DFT results

Formula & Symmetry & Case & Functional & Remark & Result & experiment \\
\hline
BiKO$_2$ & P4mm & - & SevenNet-l3i5 (machine-learned potential) & doubtful: it relaxed to a cell whose proportions differ from the given one's by over 8% & volume 19.3 Å³ per atom & BiKO2 (C2/c): volume 18.92 Å³/atom (diffraction) \\
N$_4$NbTi$_3$ & Cmmm & - & PBEsol & - & density 6.317 g/cm³; mean distance to the nearest neighbour 2.106 Å; lattice constant a 6.036 Å; lattice constant b 8.495 Å; lattice constant c 2.999 Å; mean distance from the Ti site to its 6 nearest neighbours 2.114 Å & - \\
Ag$_3$V & Pm$\bar{3}$m & uniaxial strain ∥ [111]: -0.5% & LDA & - & net magnetic moment 0.84 μB per atom & - \\
CoNiPt$_2$ & Pmmm & -1.5% (001) biaxial strain & PBEsol & - & density of states within about 0.2 eV of the Fermi level 1.112 states/eV per atom; mean Fermi velocity 3.253 10⁵ m/s; spin polarisation near the Fermi level -50.22 %; largest spin moment on one atom 1.970 μB; energy relative to the unstrained cell 9.800 meV/atom; mean in-plane stress, positive in tension -7.481 GPa & - \\
t-HfO$_2$ & - & -1.2% (001) biaxial strain & PBEsol & - & volume 10.7 Å³ per atom & unstrained HfO2 (P21/c): volume 11.53 Å³/atom (diffraction) \\
GeNi$_4$Si$_3$ & Pm & - & PBE & - & shortest distance from Si to its first shell of neighbours 2.281 Å; longest distance from Si to its first shell of neighbours 2.745 Å & - \\
Sn3PtS8 & R-3m & +0.8% biaxial strain in the (0001) plane & HSE06@PBE & doubtful: the step to a band edge, which was taken from another method's bands, may not hold here & calculated band gap 1.79 eV & - \\
F$_9$MnRb$_3$Zn$_2$ & P6$_3$/mmc & - & r²SCAN & - & net magnetic moment 0.33 μB per atom & - \\
SnSiO4 & C2221 & - & MACE-MPA-0+D3(BJ) (machine-learned potential) & - & formation energy -2.24 eV per atom & - \\
gamma-Ge$_3$N$_4$ & - & - & HSE06 & - & calculated smallest direct gap 3.221 eV & - \\
MnNi$_6$Pt & P4/mmm & - & PET-OMat-S (machine-learned potential) & without LO-TO splitting & highest zone-center phonon frequency 272 cm⁻¹ & - \\
monoclinic ordered InGa0.5Al0.5S3 & Cm, #8 & - & HSE06@PBE & - & calculated smallest direct gap 2.465 eV & - \\
N$_2$NbTi & P4/mmm & uniaxial [001] strain of +1.6%, laterally clamped & PBEsol & - & mean distance to the nearest neighbour 2.153 Å; shortest distance from Ti to its first shell of neighbours 2.153 Å; longest distance from Ti to its first shell of neighbours 2.180 Å & - \\
K$_2$NbO$_6$Ta & Pm & - & PBEsol & - & lattice constant a 4.004 Å; lattice constant b 3.976 Å; lattice constant c 7.999 Å; density 5.843 g/cm³; mean distance to the nearest neighbour 2.100 Å; β of the conventional cell 90.07 ° & - \\
In3Ga5Se8 & - & sheet, +2% biaxial strain in its plane & HSE06@PBE & - & calculated band gap 2.31 eV & - \\
InS & I4/mcm & - & PET-MAD-S 1.6 (machine-learned potential) & - & volume 25.6 Å³ per atom & InS (Pnnm): volume 23.29 Å³/atom (diffraction) \\
Co$_2$FeNi & R$\bar{3}$m & - & PBE & - & Drude plasma energy (along c) 5.579 eV; resistivity times mean free path, ρλ (mean over directions) 6.793 10⁻¹⁶ Ω m²; resistivity times mean free path, ρλ (in the basal plane) 6.472 10⁻¹⁶ Ω m²; resistivity times mean free path, ρλ (along c) 7.540 10⁻¹⁶ Ω m² & - \\
K2ClBr & R-3m & +1.6% biaxial strain in the (0001) plane, other dimensions held & PBE & - & energy relative to the unstrained cell 1.650 meV/atom; mean in-plane stress, positive in tension 0.500 GPa & - \\
C$_4$HfNbTa$_2$ & Cmmm & uniaxial strain ∥ [100]: +1.5% & PET-OMat-S (machine-learned potential) & - & volume 11.6 Å³ per atom & - \\
MgZnGe2O6 & R3 & -0.8% uniaxial strain along [0001] & PBEsol & - & calculated band gap 2.91 eV & - \\
ZrOTe & I-4m2 & - & SevenNet-0 (machine-learned potential) & - & volume 23.2 Å³ per atom & - \\
MgSnZn2O4 & P-42m & +1.6% uniaxial strain along [001], other dimensions held & PBE+D3 & doubtful & mean electron effective mass 0.51 electron masses & - \\
pyrite-type OsSe$_2$ & - & -1.2% (001) biaxial strain & PBEsol & - & density 11.23 g/cm³; mean distance to the nearest neighbour 2.447 Å; shortest distance from Os to its first shell of neighbours 2.447 Å; longest distance from Os to its first shell of neighbours 2.465 Å; strain normal to the (001) plane 0.521 % & - \\
Lu$_2$O$_9$Sc$_3$Y & P3m1 & -1.5% (0001) biaxial strain & AM05 & - & hole mass (harmonic mean over directions) 0.906 m_e & - \\
O$_4$SiTi & P6$_3$mc & - & rigid-ion Morse (force field) & - & volume 20.0 Å³ per atom & - \\
FeBC & P63mc & on the lattice of OsBC & PBEsol & - & net magnetic moment 0.96 μB per atom & - \\
AuIn4 & Ccce & - & r²SCAN & - & calculated band gap 0.00 eV & - \\
S$_3$Te$_5$W$_4$ & P3m1 & - & rVV10 & doubtful & lattice constant c 27.10 Å & - \\
Cd$_3$HgS$_6$Zn$_2$ & Cm & uniaxial strain ∥ [100]: -1.2% & r²SCAN & - & mean electron effective mass 0.15 electron masses & - \\
SZn & P6$_4$22 & - & PBE+D3(BJ) & - & lowest optical phonon at the zone centre (negative if imaginary) 53.33 cm⁻¹ & - \\
Au$_2$NNa & P4/mmm & - & PBEsol & - & lattice constant a 4.145 Å; lattice constant c 4.875 Å; density 8.544 g/cm³; mean distance to the nearest neighbour 2.164 Å & - \\
Pb$_4$SSe$_3$ & Pmm2 & - & rev-vdW-DF2 & - & shear modulus (Hill average) 27.82 GPa; Young's modulus (Hill average) 70.21 GPa; Poisson's ratio (Hill average) 0.262 & - \\